DFT results

cubic CoYTe (#216)
functional: r²SCAN+rVV10
average volume per atom: 20 Å^3/atom

CsAgF5 (Ima2)
functional: r²SCAN+rVV10
average volume per atom: 18 Å^3/atom

rhombohedral Li2MgC2O6 (#148)
functional: hybrid DFT (HSE06)
average volume per atom: 9 Å^3/atom

rhombohedral ordered UAs0.5P0.5 (#166)
functional: r²SCAN+rVV10
average volume per atom: 24 Å^3/atom

rhombohedral Fe3Zn3O8 (#166)
functional: r²SCAN+U
average volume per atom: 11 Å^3/atom

trigonal CuB9N9I (#143)
functional: r²SCAN+rVV10
average volume per atom: 11 Å^3/atom

tetragonal U2MnO2Te2 (#115)
functional: r²SCAN+rVV10
average volume per atom: 22 Å^3/atom

P4S16 (P-1)
functional: r²SCAN+D3
average volume per atom: 26 Å^3/atom

rhombohedral NaGeB3 (#166)
functional: DFT (r2SCAN)
average volume per atom: 12 Å^3/atom

defect chalcopyrite In2ZnSe4
functional: DFT (PBE)
average volume per atom: 28 Å^3/atom
experiment: volume = 26.60 Å³/atom (diffraction)

ZnV2C MAX phase
functional: DFT (r2SCAN)
average volume per atom: 12 Å^3/atom

C4H10O3Se3 (P1)
functional: r²SCAN+D4
average volume per atom: 12 Å^3/atom